{"compound": "CaMg2Sb2", "space_group": "P-3m1", "system": "-0.5% uniaxial strain along [11-20]", "observed": "unstrained CaMg2Sb2 (Al2CaSi2 type, P-3m1): a = 4.66, c = 7.58 Å (X-ray diffraction), density 3.95 g/cm³ (direct density measurement)", "method": "PBE", "a [Å]": 4.688, "lattice parameter c [Å]": 7.591, "density ρ [g/cm³]": 3.830, "mean nearest-neighbor separation [Å]": 2.946, "shortest Ca–neighbor distance in the first coordination shell [Å]": 3.273, "longest Ca–neighbour distance in the first coordination sphere [Å]": 3.283}
{"compound": "orthorhombic PtNiS₂", "space_group": "Pmmm, #47", "system": "+3% isotropic strain within the (001) plane", "method": "PBEsol", "a [Å]": 3.348, "lattice constant b [Å]": 3.594, "lattice parameter c [Å]": 5.761, "density ρ [g/cm³]": 7.615, "mean nearest-neighbor separation [Å]": 2.218, "shortest Ni–neighbor distance in the first coordination shell [Å]": 2.181}
{"compound": "trigonal Mg₂ZnO₃", "space_group": "P3̄m1, #164", "system": "-3% uniaxial deformation along [0001]", "method": "PBEsol", "a [Å]": 3.017, "lattice parameter c [Å]": 7.089, "density ρ [g/cm³]": 4.813, "mean nearest-neighbor separation [Å]": 2.096, "shortest O–neighbor distance in the first coordination shell [Å]": 2.087, "longest O–neighbour distance in the first coordination sphere [Å]": 2.125}
{"compound": "8H-SiC", "space_group": "P63mc", "observed": "a = 3.078, c = 20.108 Å (8H); SiC (phase not stated): density 3.22 g/cm³ (298 K)", "method": "PBEsol", "a [Å]": 3.081, "lattice parameter c [Å]": 20.15, "density ρ [g/cm³]": 3.216, "mean nearest-neighbor separation [Å]": 1.887, "shortest Si–neighbor distance in the first coordination shell [Å]": 1.886, "longest Si–neighbour distance in the first coordination sphere [Å]": 1.894}
{"compound": "orthorhombic titanium(IV) oxide", "space_group": "Pnma, #62", "system": "-4.5% isotropic strain within the (001) plane", "observed": "unstrained TiO2 (rutile, P42/mnm): density 4.23 g/cm³ (from specific gravity)", "method": "PBEsol", "a [Å]": 5.663, "lattice constant b [Å]": 3.560, "lattice parameter c [Å]": 9.459, "density ρ [g/cm³]": 2.782, "mean nearest-neighbor separation [Å]": 1.808, "shortest Ti–neighbor distance in the first coordination shell [Å]": 1.758}
{"compound": "trigonal InGa₂Sb₂As", "space_group": "P3m1, #156", "method": "PBEsol", "a [Å]": 4.316, "lattice parameter c [Å]": 10.63, "density ρ [g/cm³]": 5.543, "mean nearest-neighbor separation [Å]": 2.618, "shortest In–neighbor distance in the first coordination shell [Å]": 2.629, "longest In–neighbour distance in the first coordination sphere [Å]": 2.741}
{"compound": "hexagonal titanium", "space_group": "P6/mmm, #191", "observed": "a = 4.625, c = 2.813 Å (ω); Ti (P63/mmc): density 4.5 g/cm³ (wire)", "method": "PBEsol", "a [Å]": 4.506, "lattice parameter c [Å]": 2.796, "density ρ [g/cm³]": 4.850, "mean nearest-neighbor separation [Å]": 2.666}
{"compound": "rhombohedral Zr₃Te₂S", "space_group": "R32, #155", "system": "+1.6% isotropic strain within the (0001) plane", "method": "PBE", "a [Å]": 6.490, "lattice parameter c [Å]": 11.11, "density ρ [g/cm³]": 6.897, "mean nearest-neighbor separation [Å]": 2.817, "shortest Zr–neighbor distance in the first coordination shell [Å]": 2.798, "longest Zr–neighbour distance in the first coordination sphere [Å]": 2.899}
{"compound": "α-lithium aluminium oxide", "space_group": "R3̄m, #166", "observed": "a = 2.799, c = 14.18 Å (α), density 3.401 g/cm³ (α)", "method": "PBE", "a [Å]": 2.830, "lattice parameter c [Å]": 14.36, "density ρ [g/cm³]": 3.298, "mean nearest-neighbor separation [Å]": 1.981, "shortest Al–neighbor distance in the first coordination shell [Å]": 1.932, "longest Al–neighbour distance in the first coordination sphere [Å]": 1.932}
{"compound": "cubic VGe₃", "space_group": "Pm3̄n, #223", "system": "-1.5% uniaxial deformation along [111]", "method": "PBEsol", "a [Å]": 5.016, "density ρ [g/cm³]": 7.078, "mean nearest-neighbor separation [Å]": 2.576, "shortest Ge–neighbor distance in the first coordination shell [Å]": 2.508, "longest Ge–neighbour distance in the first coordination sphere [Å]": 3.084, "average strain perpendicular to the loading direction [%]": 0.770}
{"compound": "trigonal H₂CoO₂", "space_group": "P3̄m1, #164", "system": "-0.5% isotropic strain within the (0001) plane", "observed": "unstrained H2CoO2 (P-3m1): a = 3.178, c = 4.642 Å (293 K, neutron powder diffraction); unstrained H2CoO2 (β, C6 type, P-3m1): density 3.81 g/cm³", "method": "r2SCAN+rVV10", "a [Å]": 3.104, "lattice parameter c [Å]": 4.532, "density ρ [g/cm³]": 4.081, "mean nearest-neighbor separation [Å]": 1.191, "shortest O–neighbor distance in the first coordination shell [Å]": 0.968, "longest O–neighbour distance in the first coordination sphere [Å]": 0.968}
{"compound": "cubic RuAl₂Co", "space_group": "Fm3̄m, #225", "method": "PBEsol", "a [Å]": 5.812, "density ρ [g/cm³]": 7.238, "mean nearest-neighbor separation [Å]": 2.517, "shortest Al–neighbor distance in the first coordination shell [Å]": 2.517, "longest Al–neighbour distance in the first coordination sphere [Å]": 2.517}
{"compound": "monoclinic AuBiTe₂O₈", "space_group": "P2, #3", "method": "PBEsol", "remark": "doubtful: the cell's symmetry or starting geometry may have kept it from a lower structure", "a [Å]": 5.206, "lattice constant b [Å]": 6.600, "lattice parameter c [Å]": 5.377, "density ρ [g/cm³]": 7.239, "mean nearest-neighbor separation [Å]": 1.965, "interaxial angle β in the conventional cell [degrees]": 101.5}
{"compound": "orthorhombic LiInSn₂O₆", "space_group": "Pmm2, #25", "method": "PBEsol", "a [Å]": 3.453, "lattice constant b [Å]": 7.924, "lattice parameter c [Å]": 5.038, "density ρ [g/cm³]": 5.483, "mean nearest-neighbor separation [Å]": 2.005}
{"compound": "LuEu2Ge3", "space_group": "Fddd", "method": "PBE+U", "a [Å]": 9.302, "lattice constant b [Å]": 16.13, "lattice parameter c [Å]": 16.72}
{"compound": "rhombohedral zinc silicon nitride", "space_group": "R3m, #160", "system": "P = 6 GPa", "method": "PBE+D3(BJ)", "a [Å]": 3.027, "lattice parameter c [Å]": 15.41, "density ρ [g/cm³]": 4.948, "mean nearest-neighbor separation [Å]": 1.766, "shortest Si–neighbor distance in the first coordination shell [Å]": 1.641, "longest Si–neighbour distance in the first coordination sphere [Å]": 1.641}